MnNiV<sub>2</sub>O<sub>7</sub> (C2, #5), -4.5% strain along [001], no Poisson relaxation | PBEsol (remark: not the ground state) | total magnetic moment per atom 0.63 μB/atom
C<sub>5</sub>N<sub>4</sub> (R3c, #161) | PBEsol+D3 | calculated E<sub>g</sub>^dir 6.061 eV
In<sub>2</sub>BiTe (P4/mmm, #123) | HSE06 | DOS within ~0.2 eV of E<sub>F</sub> 0.316 states/eV per atom | average Fermi velocity 10.95 10⁵ m/s | isotropic shear modulus μ (Hill approximation) 22.48 GPa | aggregate Young's modulus Y (VRH) 58.35 GPa | single-crystal elastic constant C11 73.80 GPa | single-crystal elastic constant C12 49.92 GPa
stannite-type Cu<sub>2</sub>CdSnSe<sub>4</sub>, uniaxially strained by -2% along [100] | HSE06 | calculated bandgap 0.61 eV [experimental value: unstrained Cu2CdSnSe4 (tetragonal, I-42m): band gap = 0.89 eV]
Ca<sub>3</sub>Cu<sub>3</sub>As<sub>2</sub>Sb (P-62m, #189) | PBEsol | isotropic shear modulus μ (Hill approximation) 46.22 GPa | aggregate Young's modulus Y (VRH) 114.3 GPa | single-crystal elastic constant C11 117.0 GPa | single-crystal elastic constant C12 35.10 GPa | single-crystal elastic constant C13 52.38 GPa | single-crystal elastic constant C33 147.1 GPa
ordered Si<sub>2</sub>Se<sub>2.5</sub>S<sub>0.5</sub> (C2/m, #12) | HSE06 | DOS within ~0.2 eV of E<sub>F</sub> 0.187 states/eV per atom
Fe<sub>5</sub>Co<sub>2</sub>Ni (R3m, #160) | HSE06 | DOS within ~0.2 eV of E<sub>F</sub> 0.270 states/eV per atom | spin polarization near the Fermi level -16.17 % | maximum local spin moment 3.265 Bohr magnetons
Mg<sub>4</sub>CuPdGe<sub>2</sub> (P-6m2, #187), uniaxially strained by +1% along [1-100] | r2SCAN | volume per atom 17.7 Å³/atom
Mn2V2O7 (C2/c) | PBEsol | maximum local spin moment 3.844 Bohr magnetons [experimental value: Mn2V2O7 (alpha, triclinic, P-1): ordered moment = 5.19 μB (single crystal, for Mn, 4 K, single-crystal neutron diffraction refinement)]
Hg3ZnSe4 (Amm2), +1.5% biaxial strain in the (100) plane | r2SCAN | volume per atom 28.2 Å³/atom
C<sub>15</sub>H<sub>7</sub>Cl<sub>2</sub>N<sub>4</sub>O<sub>2</sub> (P2<sub>1</sub>/c, #14), P = 1 GPa | HSE12s | electron effective mass 0.79 mₑ
Co<sub>3</sub>Ni (P-6m2, #187), +0.5% (0001) biaxial strain | rSCAN | total magnetic moment per atom 1.47 μB/atom
C<sub>3</sub>H<sub>6</sub>MoN<sub>2</sub>O<sub>6</sub> (P2<sub>1</sub>/m, #11), P = 1.5 GPa | r2SCAN+rVV10 (remark: doubtful) | hole effective mass (harmonic mean over directions) 5.028 mₑ
Co3Ni7 (C2/m) | WC | DOS within ~0.2 eV of E<sub>F</sub> 1.250 states/eV per atom | spin polarization near the Fermi level -75.36 % | maximum local spin moment 1.685 Bohr magnetons
Ca<sub>2</sub>LaAg<sub>2</sub>Ga<sub>7</sub> (R-3m, #166) | SevenNet-0 (machine-learned potential) | volume per atom 20.5 Å³/atom
VMo<sub>4</sub>Sn (Cmmm, #65), P = 3 GPa | optB88-vdW | DOS within ~0.2 eV of E<sub>F</sub> 1.002 states/eV per atom
FeNiSe<sub>4</sub> (P2<sub>1</sub>/c, #14) | PBEsol | bulk modulus B<sub>0</sub> 124 GPa
MoIrCo<sub>6</sub> (P4/mmm, #123) | PBEsol+SOC | DOS within ~0.2 eV of E<sub>F</sub> 1.324 states/eV per atom | maximum local spin moment 1.031 Bohr magnetons | maximum absolute local orbital moment 0.111 Bohr magnetons
Ga<sub>2</sub>S<sub>2</sub>Te (R-3m, #166), -1% (0001) biaxial strain | r2SCAN+D3(BJ) | relative change in the (0001) interplanar spacing 0.627 %
ordered Cu<sub>2</sub>Al<sub>0.5</sub>Ga<sub>0.5</sub> (Pmmm, #47) | HSE06 | volume per atom 12.8 Å³/atom
SrZrN<sub>2</sub> (I-42d, #122), P = 4.5 GPa | HSE06 | calculated bandgap 3.30 eV
ordered Zr<sub>0.5</sub>Ti<sub>0.5</sub>Hf<sub>2</sub>TaGe<sub>2</sub> (Pmm2, #25) | r2SCAN | DOS within ~0.4 eV of E<sub>F</sub> 0.654 states/eV per atom
Hf<sub>6</sub>VSb<sub>2</sub> (P-62m, #189) | PBEsol | formation energy from the elements -0.36 eV/atom
Na<sub>3</sub>MoO<sub>4</sub> (I-42m, #121) | LDA | total magnetic moment per atom 0.12 μB/atom
Ba<sub>2</sub>CaSe<sub>3</sub> (P-3m1, #164) | TASK | hole effective mass (harmonic mean over directions) 0.609 mₑ
CuCN (R3m) | HSE06+D3 (remark: doubtful: it relaxed to a cell whose proportions differ from the given one's by over 8%) | volume per atom 18.5 Å³/atom
Ta<sub>4</sub>FeP (P4/mcc, #124), -2.4% (001) biaxial strain | r2SCAN | spectral reflectance at 589 nm 53.98 % | index of refraction n for 589 nm light 4.046 | Im(ñ) at 589 nm 3.115 | index of refraction n for 193 nm light 1.900 | Im(ñ) at 193 nm 2.374
C8H8N2O2 (C2/c), at 4.5 GPa | r2SCAN+D3(BJ) | lattice parameter a 8.987 Å | b-axis lattice constant 10.24 Å | c-axis length 7.413 Å | volumetric mass density 1.809 g cm⁻³ | ⟨d<sub>NN</sub>⟩ 1.115 Å | minimum distance from C to its nearest neighbors 1.077 Å [experimental value: C8H8N2O2 (C2/c): a = 10.186, b = 11.051, c = 7.654 Å (133 K, on the paper's own axes)]
PdS (P63/mmc), -2% biaxial strain in the (0001) plane | LDA (remark: without LO-TO splitting) | ω<sub>max</sub>(Γ) 247 cm⁻¹ [experimental value: unstrained PdS (tetragonal PdS, P42/m): highest zone-centre phonon = 400.1 cm⁻¹ (ceramic, 10 K, Raman scattering)]
C<sub>9</sub>H<sub>7</sub>P<sub>3</sub> (P-1, #2), +1% (001) biaxial strain | r2SCAN+D3(BJ) | volume per atom 13.2 Å³/atom
Mg3PbZn2S6 (P1) | PET-OMAD-S (machine-learned potential) | formation energy from the elements -1.01 eV/atom
Sc<sub>3</sub>RuIr<sub>2</sub>Ga<sub>3</sub> (P-62m, #189) | r2SCAN (remark: doubtful) | DOS within ~0.2 eV of E<sub>F</sub> 0.740 states/eV per atom